According to DFT-PBEsol, ordered W0.5Mo0.5N [No. 156] (under biaxial strain of -1.5% in the (0001) plane) has a calculated bandgap of 0.00 eV.
At the DFT-HSE06 level, ScHf2TaO8 [No. 82] shows a calculated bandgap of 5.22 eV.
According to GW (G0W0@PBE), ordered W0.5Mo0.5Se2 [No. 187] (remark: doubtful) has a calculated bandgap of 1.22 eV. As measured, W0.5Mo0.5Se2 (monolayer, P63/mmc) has an optical gap of 1.57 eV (monolayer, 300 K, photoluminescence).
At the DFT-PBEsol level, SrAl2TiO6 [No. 123] shows a calculated bandgap of 0.38 eV.
At the HSE06@PBE level, Ag2PbGeSe4 [No. 40] shows a calculated bandgap of 1.67 eV.
According to DFT-PBEsol, a sheet of CdSeMoO6 (+1.5% biaxial strain in its plane) has a calculated bandgap of 3.33 eV.
At the DFT (LDA) level, L21 MnNi2Ge (under 10 GPa) shows a calculated bandgap of 0.00 eV.
At the HSE03 level, CuAlAsCl [No. 160] (under biaxial strain of -1.2% in the (0001) plane) shows a calculated bandgap of 1.99 eV.
At the DFT-r2SCAN level, InAgF2Cl2 [No. 99] (under 2 GPa) shows a calculated bandgap of 0.00 eV.
At the revPBE level, ordered W0.5Mo0.5Si2 [No. 12] shows a calculated bandgap of 0.00 eV.
At the TPSS level, ordered Sc0.25Al0.75N [No. 156] (under 16 GPa) shows a calculated bandgap of 3.12 eV.
According to DFT-PBEsol, ordered CdS0.5Se0.5 [No. 6] ([100] axis strained uniaxially by -1%) has a calculated bandgap of 0.67 eV.
At the GLLB-SC level, Si5GeN8 [Cc] (+2% biaxial strain in the (001) plane, other dimensions held) shows a calculated bandgap of 5.96 eV.
At the GLLB-SC level, LiBr [No. 225] (same cell size and shape as LiCl) shows a calculated bandgap of 8.92 eV. As measured, unstrained LiBr (NaCl structure, Fm-3m) has a band gap of 7.95 eV.
According to HSE06@PBE, Pb2HfZrO6 [No. 160] has a calculated bandgap of 4.50 eV.
According to LDA (VWN), a nanosheet of MoTe2 (+6% uniaxial strain along the shortest lattice vector) has a calculated bandgap of 0.00 eV.